{"compound": "MnB2", "space_group": "P6/mmm", "method": "LDA", "density of states within about 0.4 eV of the Fermi level [states/eV per atom]": 0.320, "largest spin moment on one atom [μB]": 1.986, "expt.": "ordered moment = 2.6 μB (powder, for Mn, neutron diffraction)"}
{"compound": "Mo₂CrTi₃N₆", "space_group": "P6̄", "system": "-0.75% biaxial strain in the (0001) plane", "method": "RPBE", "density of states within about 0.4 eV of the Fermi level [states/eV per atom]": 0.287, "spin polarisation near the Fermi level [%]": 26.05, "largest spin moment on one atom [μB]": 0.608}
{"compound": "Bi₂Te", "space_group": "P3̄m1", "system": "-0.75% biaxial strain in the (0001) plane", "method": "PBE", "remark": "doubtful", "density of states within about 0.4 eV of the Fermi level [states/eV per atom]": 0.511}
{"compound": "TaNb5C6", "space_group": "P-6", "system": "on the lattice of TaNb5N6", "method": "PBEsol", "density of states within about 0.4 eV of the Fermi level [states/eV per atom]": 0.574}
{"compound": "NbMo₂TiS₈", "space_group": "P3m1", "system": "+2% biaxial strain in the (0001) plane, other dimensions held", "method": "LDA", "density of states within about 0.4 eV of the Fermi level [states/eV per atom]": 0.340}
{"compound": "NbWTa2S3Te3Se2", "space_group": "P3m1", "system": "-1% biaxial strain in the (0001) plane", "method": "r²SCAN", "density of states within about 0.4 eV of the Fermi level [states/eV per atom]": 0.603}
{"compound": "SnSi₃", "space_group": "Cm", "method": "PBEsol", "density of states within about 0.4 eV of the Fermi level [states/eV per atom]": 0.151}
{"compound": "Pt₃ZrSe₈", "space_group": "C2/m", "system": "-3% uniaxial strain along [001]", "method": "PBE+D3(BJ)", "density of states within about 0.4 eV of the Fermi level [states/eV per atom]": 0.247, "energy relative to the unstrained cell [meV/atom]": 4.611, "uniaxial stress, positive in tension [GPa]": -2.324}